DFT results

Ti3W3Al2C4 in P3m1 by vdW-DF-cx → volume per atom 12 Å³/atom
β-AlGaO3 in C2/m, +3.6% (010) biaxial strain by MACE-MPA-0+D3(BJ) (machine-learned potential) → volume per atom 11 Å³/atom
Cd2SeTe in R-3m by PBEsol → volume per atom 25 Å³/atom
BaPbHf2O6 in Pmm2 by rSCAN → calculated band gap 4.0 eV
Si by r2SCAN → volume per atom 20 Å³/atom [expt.: volume 20.02 Å³/atom (300 K, diffraction)]
Co4GeSi3 in R3, -1% (0001) biaxial strain by r2SCAN → strain-induced change in total energy 2.977 meV per atom, ⟨σ∥⟩ (tension positive) -4.376 GPa
FeTmB4 in Pbam by PBE → volume per atom 9 Å³/atom
In3Ga4P2As5 in R3m by r2SCAN → volume per atom 24 Å³/atom